Calculated properties

With rev-vdW-DF2, we obtain for NbPI (P-6m2, No. 187) a near-Fermi-level density of states (DOS, window half-width ≈ 0.2 eV) of 0.922 states/eV per atom. Calculations on Al5P4As (I-4, No. 82) (+1.2% [001] uniaxial strain) with GFN1-xTB (tight binding) yield a strain energy Es of 0.633 meV/atom and a uniaxial stress (+ tensile, − compressive) of 0.798 GPa. With PBE, we obtain for HfSi3C4 (P3m1) (at 6 GPa) a V/N of 11.5 A^3/atom. With GW (G0W0 from PBE), we obtain for InAlPAs (P3m1, No. 156) (+3% [11-20] uniaxial strain) a computed band gap of 0.95 eV. With r2SCAN, we obtain for Rb2SnO2 (P212121, No. 19) a computed direct band gap of 2.540 eV. Calculations on Sc4In2AlN7 (R3m, No. 160) (+0.75% [0001] uniaxial strain) with PET-OMat-S (machine-learned potential) yield a strain energy Es of 0.687 meV/atom and a uniaxial stress (+ tensile, − compressive) of 2.573 GPa. In experiments on unstrained ZnCl2 (P21/c), the volume is 25.33 Å³/atom (diffraction). With PET-OMAD-S (machine-learned potential), we obtain for δ-zinc chloride (-2.4% [010] uniaxial strain) a V/N of 25.2 A^3/atom. Calculations on CsCl-type SiRu (Pm-3m) (+1.6% biaxial strain in the (001) plane) with AM05 yield a near-Fermi-level density of states (DOS, window half-width ≈ 0.2 eV) of 0.121 states/eV per atom, a strain energy Es of 11.14 meV/atom and an average in-plane stress (tensile positive) of 8.912 GPa. With HSE03, we obtain for a sheet of CoIrCl6 an IP of 7.29 eV. With PBE+D3, we obtain for antiperovskite La3AlN (Pm-3m) (at 1 GPa) a lowest zone-center optical phonon frequency (negative if imaginary) of 69.08 1/cm. With PBEsol, we obtain for SrZrNi4P4 (C2/m, No. 12) (P = 6 GPa) a unit-cell parameter a of 9.979 Å, a b of 3.763 Å, a unit-cell parameter c of 7.578 Å, a volumetric mass density of 6.772 g/cm³, a ⟨dNN⟩ of 2.325 Å and a minimum distance from Ni to its nearest neighbors of 2.174 Å. With PET-OMat-S (machine-learned potential), we obtain for HfMnSi2 (Pmn21) a G_VRH of 81.47 GPa and a VRH Young's modulus of 206.5 GPa. Calculations on Mg2ZnO3 (P-3m1, No. 164) (+1% biaxial strain parallel to (0001)) with LDA yield a strain energy Es of 2.066 meV/atom and an average in-plane stress (tensile positive) of 3.845 GPa. With SevenNet-l3i5+D3(BJ) (machine-learned potential), we obtain for Y6TaNbO14 (C2/m, No. 12) a lowest zone-center optical phonon frequency (negative if imaginary) of -77.55 1/cm. Calculations on GeSiO4 (Cmmm, No. 65) with PBEsol yield a computed band gap of 3.04 eV. Calculations on AgBeN (P21/c, No. 14) with PBEsol yield a V/N of 11.5 A^3/atom. With PBEsol, we obtain for Y4PdGe8 (Pmm2, No. 25) (P = 5 GPa) a unit-cell parameter a of 3.901 Å, a b of 3.984 Å, a unit-cell parameter c of 15.91 Å, a volumetric mass density of 7.006 g/cm³, a ⟨dNN⟩ of 2.658 Å and a d_avg (Y site to first-shell neighbours) of 3.042 Å. Calculations on Fe3PtNi (P4mm, No. 99) (+2.4% [001] uniaxial strain) with PBEsol yield a V/N of 12.1 A^3/atom. Calculations on Sb4S3Se3 (P21/m, No. 11) with PBE+D3(BJ) yield a hole effective mass (harmonic mean over directions) of 0.501 m0. Calculations on MgHf2O5 (Cmcm, No. 63) (+1.5% [001] uniaxial strain) with PBEsol yield a strain energy Es of 1.830 meV/atom and a uniaxial stress (+ tensile, − compressive) of 3.193 GPa. With PET-OMat-S (machine-learned potential), we obtain for WReCo2P2 (Pmn21, No. 31) an enthalpy of formation of -0.40 eV/atom. Calculations on NiIn2SnO6 (P-6m2) (+3.6% biaxial strain in the (0001) plane) with PBEsol yield an average in-plane stress (tensile positive) of 8.200 GPa and a near-Fermi-level density of states (DOS, window half-width ≈ 0.2 eV) of 0.145 states/eV per atom. With r2SCAN, we obtain for Zr4S5Se3 (Pm, No. 6) (in the Pt4S5Se3 lattice) a near-Fermi-level density of states (DOS, window half-width ≈ 0.4 eV) of 0.216 states/eV per atom. With PBE, we obtain for WMoO6 (P4mm, No. 99) (+1.6% [100] uniaxial strain) a V/N of 14.5 A^3/atom. Calculations on Cr3SnP (P-421m, No. 113) with PET-OMat-S (machine-learned potential) yield an enthalpy of formation of 0.15 eV/atom. Calculations on Pd3In2PCl (R3m) (at 5 GPa) with PBEsol yield a near-Fermi-level density of states (DOS, window half-width ≈ 0.2 eV) of 0.352 states/eV per atom. Calculations on Al4PAsSb2 (I-4, No. 82) with LDA yield a volumetric mass density of 3.839 g/cm³, a ⟨dNN⟩ of 2.454 Å, a unit-cell parameter a of 5.839 Å, a unit-cell parameter c of 11.60 Å and an average nearest-neighbor distance at the 4-coordinate Al site of 2.528 Å. Experimentally, CsAu (Pm-3m) has a = 4.262 Å (CsCl type) and a density of 7.065 g/cm³ (CsCl type). With PBE, we obtain for CsCl-type cesium auride (Pm-3m, No. 221) a unit-cell parameter a of 4.381 Å, a volumetric mass density of 6.513 g/cm³ and a ⟨dNN⟩ of 3.794 Å. Calculations on a sheet of GeBi2Se2Te2 (-2% uniaxial strain in its plane, at right angles to a shortest lattice vector) with PBE (remark: doubtful) yield an IP of 4.39 eV. With rVV10, we obtain for Sn5Ge3O8 (Cm, No. 8) a V/N of 17.8 A^3/atom. Calculations on Ti2CN (R-3m, No. 166) (+3% biaxial strain parallel to (0001)) with LDA yield a near-Fermi-level density of states (DOS, window half-width ≈ 0.2 eV) of 0.330 states/eV per atom and an avg. Fermi velocity vF of 5.806 10⁵ m/s. With MACE-MPA-0 (machine-learned potential), we obtain for KGdCo2O6 (P4/mmm, No. 123) an incompressibility of 145 GPa.